Simulation summary

Cs2LiPS4 (C2) was studied in DD-r2SCANH with spin-orbit coupling, where its calculated band gap equals 5.36 eV.

Within optB86b-vdW, MgAl2Te4 (R-3m) is found to have a calculated band gap of 0.62 eV.

strontium silver phosphide (SrAg<sub>2</sub>P<sub>2</sub>) (I4/mmm) was studied in DFT-r2SCAN, where its calculated band gap equals 0.00 eV.

Within r2SCAN+rVV10, GeOS (Cmc2<sub>1</sub>) is found to have a calculated band gap of 3.24 eV.

AgAlWO5 (Cc) was studied in DFT-HSE06, where its calculated band gap equals 3.63 eV.

lanthanum cadmium carbide (La<sub>3</sub>Cd<sub>2</sub>C) (P4<sub>1</sub>32) was studied in DFT-r2SCAN, where its calculated band gap equals 0.00 eV.

Within r2SCAN+rVV10, InN<sub>2</sub>H<sub>6</sub>F<sub>3</sub> (C2/m) is found to have a calculated band gap of 4.97 eV.

cesium thallium iridium bromide (Cs<sub>2</sub>TlIrBr<sub>6</sub>) (P6<sub>3</sub>mc) was studied in DFT-r2SCAN, where its calculated band gap equals 2.15 eV.

intermetallic LiPt<sub>2</sub>Ga (Fm-3m) was studied in DFT-PBE, where its calculated band gap equals 0.00 eV.

lautite (CuAsS) (Pnma) was studied in DFT-HSE06, where its calculated band gap equals 0.58 eV.

rhombohedral BiAgSe<sub>2</sub> (R-3m) was studied in r2SCAN+rVV10, where its calculated band gap equals 0.45 eV. Experiment gives BiAgSe2 (P-3m1) a band gap of 0.6 eV (at an unstated temperature).

Within DFT-HSE06, indium bromide (InBr) (Fm-3m) is found to have a calculated band gap of 1.64 eV. When InBr (Cmcm) is measured, the band gap is 2.13 eV (an indirect exciton gap, at 2 K, by wavelength-modulated absorption, on a single crystal).

cesium bismuth oxide (CsBiO<sub>2</sub>) (C2/c) was studied in DFT-HSE06, where its calculated band gap equals 3.42 eV.

Within DFT-HSE06, ZnCuGeSi<sub>2</sub>As<sub>5</sub> (P1) is found to have a calculated band gap of 1.12 eV.

calcium gallium germanide (CaGaGe) (P-6m2) was studied in DFT-r2SCAN, where its calculated band gap equals 0.00 eV.

ZnCu<sub>2</sub>B<sub>2</sub>Se<sub>5</sub> (C2) was studied in DD-r2SCANH with spin-orbit coupling, where its calculated band gap equals 2.50 eV.

Within DFT-HSE06, NaCl-type CuBr is found to have a calculated band gap of 1.92 eV. Experiment gives CuBr (zinc blende, F-43m) a band gap of 2.91 eV (300 K).

La2RuCu (Fm-3m) was studied in DFT-PBEsol, where its calculated band gap equals 0.00 eV.

Within DFT-HSE06, potassium sodium barium antimonide (K<sub>2</sub>Na<sub>2</sub>BaSb<sub>2</sub>) (P-6m2) is found to have a calculated band gap of 1.20 eV.

intermetallic LaCoBe<sub>2</sub> (Cmmm) was studied in r2SCAN+rVV10, where its calculated band gap equals 0.00 eV.

tetragonal scheelite VBiO<sub>4</sub> was studied in r2SCAN+rVV10, where its calculated band gap equals 2.37 eV.

calcium cadmium phosphide (CaCd<sub>2</sub>P<sub>2</sub>) (P-3m1) was studied in DFT-HSE06, where its calculated band gap equals 1.65 eV. Measurements on it find a band gap of 1.58 eV (powder, photoluminescence).

WCsO<sub>3</sub>F (Cm) was studied in DD-r2SCANH with spin-orbit coupling, where its calculated band gap equals 4.31 eV.

Within r2SCAN+rVV10, MnO(H2AsO4)(OH) (P21) is found to have a calculated band gap of 2.12 eV.

Within DFT-HSE06, Zr<sub>2</sub>Ba<sub>3</sub>Te<sub>2</sub>S<sub>5</sub> (I4/mmm) is found to have a calculated band gap of 0.90 eV.

Within DD-r2SCANH with spin-orbit coupling, Cs<sub>2</sub>PoBr<sub>6</sub> (P-3m1) is found to have a calculated band gap of 3.14 eV.

AuCN (P6mm) was studied in DFT-HSE06, where its calculated band gap equals 1.84 eV.

Within DFT-r2SCAN, Cu<sub>2</sub>GeSe<sub>4</sub> (I-42m) is found to have a calculated band gap of 0.00 eV.

intermetallic NiCuAl<sub>2</sub> (P4/mmm) was studied in DFT-r2SCAN, where its calculated band gap equals 0.00 eV.

thallium lanthanum fluoride (TlLaF<sub>4</sub>) (P4/mmm) was studied in DFT-HSE06, where its calculated band gap equals 5.03 eV.

CsI2Br (R3m) was studied in DFT-HSE06, where its calculated band gap equals 2.62 eV.

Within DFT-r2SCAN, Cs<sub>2</sub>SiP<sub>2</sub> (Ibam) is found to have a calculated band gap of 1.62 eV.